Calculations on tetragonal ordered In0.8Al0.2As (I-4) with PET-OMat-S (machine-learned potential) yield an E_f of -0.28 eV per atom.
Calculations on Li2LaBiSe4 (P2/m) with PBEsol yield an electron effective mass m* of 0.34 m_0.
Calculations on orthorhombic Nb3Ru6MnFe2 (Immm) with HSE06 yield a spin polarization near the Fermi level of 30.66 %, a maximum site-projected spin moment of 4.247 Bohr magnetons and an enthalpy of mixing ΔH_mix from the Fm-3m end members NbRu2Fe and NbRu2Mn of -13.46 meV atom⁻¹.
Calculations on rhombohedral Pd3Zn (R-3m) with PET-MAD-S 1.6 (machine-learned potential) yield a cell volume per atom of 14.4 Å^3/atom.
Calculations on Ru2Al (P-3m1) with r2SCAN (remark: not the ground state) yield a net magnetic moment μ of 0.36 Bohr magnetons per atom.
Calculations on rhombohedral sodium lutetium sulfide (NaLuS2) (R-3m) ((0001)-plane biaxial strain: +1.5%) with r2SCAN yield a cell volume per atom of 22.0 Å^3/atom. Measurements on unstrained NaLuS2 (R-3m) find a volume of 21.49 Å³/atom (293 K, diffraction).
Calculations on monoclinic Sr2ZnO2Br2 (C2/m) (fixed Sr2ZnO2I2 cell) with r2SCAN yield an average nearest-neighbor distance of 2.427 angstrom and an average distance from the Br site to its 5 nearest neighbors of 3.376 angstrom.
With Tersoff (force field), we obtain for orthorhombic ordered Si0.5Ge0.5 (Fmmm) (remark: doubtful: it relaxed to a cell whose proportions differ from the given one's by over 8%) a lowest zone-center optical phonon frequency (negative if imaginary) of 200.1 cm⁻¹.
Calculations on monoclinic Sr6S5 (C2/m) with HSE06 yield a calculated minimum direct band gap of 0.801 eV.
Calculations on hexagonal VCr3B8 (P6/mmm) with MACE-MPA-0 (machine-learned potential) yield an elastic stiffness constant C44 of 161.0 GPa, a highest Gamma-point phonon wavenumber of the calculated cell of 943.7 cm⁻¹, an enthalpy of mixing ΔH_mix from the P6/mmm end members VB2 and CrB2 of -15.61 meV atom⁻¹, a VRH Poisson's ratio of 0.196, a longitudinal sound speed in the polycrystalline material of 9.862 km s⁻¹ and a polycrystalline shear wave velocity of 6.066 km s⁻¹.
With rVV10, we obtain for rhombohedral Zr3SnSe8 (R-3m) an elastic stiffness constant C33 of 37.52 GPa, an elastic stiffness constant C44 of 3.52 GPa, a highest Gamma-point phonon wavenumber of the calculated cell of 229.9 cm⁻¹, an enthalpy of mixing ΔH_mix from the R-3m end members SnSe2 and ZrSe2 of 36.35 meV atom⁻¹ and a VRH Poisson's ratio of 0.341.
Calculations on trigonal BaCdO2 (P3_121) with r2SCAN yield a cell volume per atom of 19.6 Å^3/atom. Measurements on BaCdO2 (Pnma) find a volume of 16.86 Å³/atom (diffraction).